Crystal  Symmetry  Case  measured  Method  Remark  Result
Sr5Sb3O12  P-1  uniaxial strain ∥ [010]: -1.6%  -  MACE-MPA-0 (machine-learned potential)  -  V/N 15 Å³/atom
WMoSeSTe2  P3m1  +4.5% biaxial strain in the (0001) plane  -  rev-vdW-DF2  doubtful  strain energy 48.35 meV per atom
wurtzite GaSb  P63mc  uniaxially strained by -1.5% along [0001], zero transverse strain  -  PBE  -  frequency of the lowest Γ-point optical mode (negative values denote imaginary frequencies) 32.91 cm^-1
ScLaSrO4  I4mm  -  -  PBE  -  ΔE_f -3.3 eV/atom
MgBe3O4  I-42m  -  -  PBE+D3(BJ)  -  V/N 8 Å³/atom
ordered Ni2Ge0.5Si0.5  P-6m2  2.5 GPa  -  PBEsol  -  lattice parameter a 3.910 angstrom; c-axis lattice parameter 4.944 angstrom; theoretical density 8.512 g/cm³; average nearest-neighbour interatomic distance 2.315 angstrom; minimum first-shell coordination distance d_min of Ge 2.257 angstrom; largest Ge–ligand distance in the first coordination shell 2.584 angstrom
Sn2PbBaO6  Amm2  -  -  PBE  -  theoretical density 7.831 g/cm³; average nearest-neighbour interatomic distance 2.183 angstrom; lattice parameter a 8.297 angstrom; unit-cell parameter b 5.867 angstrom; c-axis lattice parameter 5.906 angstrom; mean distance d_avg of the 6 nearest atoms from the Sn site 2.082 angstrom
PtV3  Pm-3n  -  volume 13.95 Å³/atom (diffraction)  LDA  -  V/N 13 Å³/atom
WCeSr2S6  P4/mmm  -  -  PBEsol  -  V/N 24 Å³/atom
PtSnZr2S8  C2/c  -  -  PBE  -  bulk elastic modulus 34 GPa
WNb2Ta2Si5  R-3m  -  -  PBEsol  -  theoretical density 8.877 g/cm³; average nearest-neighbour interatomic distance 2.523 angstrom; lattice parameter a 3.590 angstrom; c-axis lattice parameter 43.84 angstrom; mean distance d_avg of the 6 nearest atoms from the Si site 2.536 angstrom
BiSbN2Cl2  Cmmm  4.5 GPa  -  WC  -  density of states within about 0.2 eV of the Fermi energy 0.244 states/eV per atom
Sn2GeSeTe2  P-3m1  -1.5% (10-10) biaxial strain  -  AM05  -  strain energy 3.628 meV per atom; mean in-plane stress (negative in compression) -1.410 GPa
NbTaAsP  Imm2  -  -  PBEsol  -  V/N 16 Å³/atom
AsPSeTe2  R3m  -  -  LDA  -  ΔE_f 0.0 eV/atom
Ag4SrPSb  R3m  -  -  PBEsol  -  lattice parameter a 4.549 angstrom; c-axis lattice parameter 24.39 angstrom; theoretical density 7.658 g/cm³; average nearest-neighbour interatomic distance 2.735 angstrom
VNb2Ti2N5  I4mm  -  -  LAK  -  density of states within about 0.2 eV of the Fermi energy 0.484 states/eV per atom
ordered W0.5Mo0.5Se2  -  two-dimensional crystal, cell parameters taken from WMoS4  -  optB88-vdW  -  hole effective mass (harmonic mean over directions) 0.648 m0
Zn2CdS2Se  P3m1  -  -  PBEsol  -  lattice parameter a 3.932 angstrom; c-axis lattice parameter 9.850 angstrom; theoretical density 4.863 g/cm³; average nearest-neighbour interatomic distance 2.388 angstrom; minimum first-shell coordination distance d_min of S 2.323 angstrom; largest S–ligand distance in the first coordination shell 2.503 angstrom
Sn3ZrS8  R-3m  uniaxially strained by +1.6% along [0001], zero transverse strain  -  PBE  -  strain energy 1.445 meV per atom; σ (uniaxial, tension positive) 1.172 GPa; hole effective mass (harmonic mean over directions) 1.022 m0
ordered HgS0.5Te0.5  P4/mmm  -  -  PBE  -  frequency of the lowest Γ-point optical mode (negative values denote imaginary frequencies) -27.86 cm^-1
Na2O  Pn-3m  at 2 GPa  -  LDA  -  calculated E_g (direct) 0.698 eV
MoTi2ZrN4  R3m  4.5 GPa  -  revPBE  -  calculated bandgap 0.0 eV
GaIn2AsSb2  C2/m  C2 site ordering, fraction of unlike pairs = 50%  -  PBEsol  -  V/N 24 Å³/atom
ZrHfGe2O8  I-4  -  -  r²SCAN  -  lattice parameter a 4.863 angstrom; c-axis lattice parameter 10.54 angstrom; theoretical density 7.239 g/cm³; average nearest-neighbour interatomic distance 1.835 angstrom; minimum first-shell coordination distance d_min of Ge 1.775 angstrom; largest Ge–ligand distance in the first coordination shell 1.775 angstrom
Sn2PbSi5  Cmm2  +2% biaxial strain in the (001) plane  -  rSCAN  -  calculated bandgap 0.0 eV
KClF4  I4/mcm  -  -  r²SCAN  -  calculated bandgap 4.0 eV
ZnTe  -  +0.5% (110) biaxial strain  -  PBEsol  -  strain energy 0.419 meV per atom; mean in-plane stress (negative in compression) 0.482 GPa
CuInO2  R3m  at 1.5 GPa  -  PBE  -  lattice parameter a 3.471 angstrom; c-axis lattice parameter 16.13 angstrom; theoretical density 6.227 g/cm³; average nearest-neighbour interatomic distance 2.070 angstrom
NiMnLiF6  C2/c  -  -  r²SCAN  -  magnetic moment 0.7 μB/atom
SnPtS2Se2  Pm  at 2 GPa  -  LDA  -  V/N 20 Å³/atom
rock-salt LaS  Fm-3m  -  volume 24.24 Å³/atom (diffraction)  LDA  -  V/N 24 Å³/atom